First-principles data

[PET-OMat-S (machine-learned potential)] Y7Ni2Te2 (space group Imm2, no. 44): formation energy = -0.69 eV/atom
[PBEsol] Pb4SeTe3 (space group Cmmm, no. 65): formation energy = -0.41 eV/atom
[PBEsol] W3Mo2Si10 (space group I4/mmm, no. 139): formation energy = -0.51 eV/atom
[PBEsol] VW3CN3 (space group P3m1, no. 156): formation energy = -0.50 eV/atom
[BEEF-vdW] Ti6CuAl2 (space group P-62m, no. 189): formation energy = -0.18 eV/atom
[PBEsol] MgCuZn2Se4 (space group I-42m, no. 121): formation energy = -0.60 eV/atom
[r2SCAN+SOC] Zr2Nb2CN (space group P4mm): formation energy = -0.72 eV/atom
[PET-OMat-S (machine-learned potential)] MnAl3 (space group P42/mnm, no. 136): formation energy = -0.22 eV/atom; vs measured: MnAl3 (phase not stated): formation enthalpy -15.3 kcal/mol, or -0.166 eV/atom (298 K)
[PBEsol] CdBi2S4 (space group C2/m, no. 12): formation energy = -0.47 eV/atom
[MACE-MPA-0+D3(BJ) (machine-learned potential)] lithium niobate-type magnesium metatitanate: formation energy = -3.16 eV/atom; vs measured: MgTiO3 (R-3): formation enthalpy -1570 kJ/mol (298 K, Kubaschewski's thermochemical tables)
[HSE06] η-carbide-type Ti4Cu2O (remark: doubtful: it includes the strain energy of another functional's geometry): formation energy = -0.91 eV/atom
[HSE06] BaAsF (space group Cmcm, no. 63) (remark: doubtful: it includes the strain energy of another functional's geometry): formation energy = -2.47 eV/atom